zinc blende Si0.5Ge0.5
functional: PBEsol
computed E_g: 0.46 eV
measured: Si0.5Ge0.5 (alloy, amorphous): optical gap = 1.45 eV (film, hydrogenated a-Si,Ge:H, about 50 at.% Ge, glow discharge, Tauc plot)

TaMo2 (space group Fmmm)
functional: r2SCAN
computed E_g: 0.00 eV

Hf2Pd, (100) surface slab, thickness of about 8 Å, with substitution of the outermost Pd by Ag
functional: PBEsol
computed E_g: 0.00 eV

TiVCo2Si2 (space group P2_1/m, no. 11)
functional: PBEsol
computed E_g: 0.00 eV

CsSeO4 (space group I41/amd)
functional: r2SCAN
computed E_g: 0.00 eV

ZrSiC2 (space group R3m, no. 160)
functional: PBE0@PBE
computed E_g: 2.44 eV

scheelite-type RbTcO4 (space group I41/a)
functional: LDA
computed E_g: 3.54 eV

BiSbSeTe2 (space group P2/m, no. 10), isolated sheet, 1 monolayer
functional: r2SCAN
computed E_g: 0.93 eV

Li4GeO4 (space group Cmcm, no. 63)
functional: PBE
computed E_g: 4.14 eV

Li2AuGa(110) surface (space group F-43m, no. 216), t_film = 6.5 Å
functional: r²SCAN+D3(BJ)
computed E_g: 0.00 eV

ordered In0.75Al0.25As (space group Cm, no. 8)
functional: r2SCAN
computed E_g: 0.28 eV

alpha-quartz SiO2
functional: r2SCAN
computed E_g: 6.59 eV
measured: band gap = 8.6 eV (XPS valence edge plus core-level electron energy loss onset)

ordered W0.5Mo0.5O3 (space group Amm2, no. 38)
functional: HSE06
computed E_g: 1.16 eV

monoclinic GaTe (space group C2/m, no. 12), isolated sheet, 1 monolayer
functional: PBE+D3(BJ)
computed E_g: 1.43 eV
measured: GaTe (C2/m): band gap = 1.67 eV (nanostructure, 4 layers, room-temperature photoluminescence peak)

InGaAlN3 (space group Cm), (010) surface, 9.8 Å film
functional: HSE06@PBE
computed E_g: 2.35 eV

InBNP (space group P3m1, no. 156)
functional: LDA
computed E_g: 0.00 eV

HfPtS2Te2, isolated sheet
functional: HSEsol
computed E_g: 0.44 eV

NiAsSe3 (space group C2/m, no. 12)
functional: rev-vdW-DF2
computed E_g: 0.00 eV

monoclinic AlNbO4 (space group C2/m), (100) surface, 11.6 Å film
functional: PBEsol
computed E_g: 3.37 eV

rock salt RbCl (space group Fm-3m, no. 225)
functional: PBEsol+D3
computed E_g: 4.84 eV
measured: band gap = 8.5 eV (rock salt, mostly low-temperature values)

TaTi3 (space group Fm-3m)
functional: PBEsol
computed E_g: 0.00 eV
measured: TaTi3 (phase not stated): band gap = 0 eV (a metal, no gap)

WZ AlAs(10-10) surface, t_film = 6.9 Å
functional: HSE06@PBE
computed E_g: 2.29 eV
measured: bulk AlAs (F-43m): band gap = 2.15 eV (300 K)

Sb2Te3 (space group R-3m, no. 166), isolated sheet, N = 2 layers
functional: HSE06
computed E_g: 0.58 eV
measured: bulk Sb2Te3 (tetradymite, R-3m): band gap = 0.3 eV (298 K)

h-BN-type MgO(10-10) surface, t_film = 12.1 Å
functional: HSE06@PBE
computed E_g: 4.66 eV
measured: bulk MgO (Fm-3m): band gap = 7.77 eV

In2AlAs3 (space group I-4m2), (100) surface, 6.3 Å film
functional: PBEsol
computed E_g: 0.23 eV

Ti (space group P6/mmm), (11-20) surface, 4.5 Å film
functional: PBE
computed E_g: 0.00 eV
measured: bulk Ti (P63/mmc): band gap = 0 eV (a metal, no gap)

Mn2CuSn(100) surface (space group Ama2, no. 40), t_film = 6.4 Å
functional: PBEsol
computed E_g: 0.00 eV

ordered HgSe0.5Te0.5 (space group P3m1, no. 156)
functional: WC
computed E_g: 0.00 eV

γ-FeSi2
functional: WC
computed E_g: 0.00 eV
measured: FeSi2 (β, Cmce): band gap = 0.85 eV (direct, approximate)

r-BN (space group R3m, no. 160), isolated sheet, 1 monolayer
functional: HSE06@PBE
computed E_g: 5.65 eV
measured: BN (R3m): optical gap = 6.15 eV (film, 1 layer, 4 K, deep-UV reflectance contrast)

zinc blende GaAs(110) surface, t_film = 18.4 Å
functional: HSE06@PBE
computed E_g: 1.47 eV
measured: bulk GaAs (sphalerite, F-43m): band gap = 1.42 eV (298 K)

PdCuSi4 (space group R-3m, no. 166)
functional: optB86b-vdW
computed E_g: 0.00 eV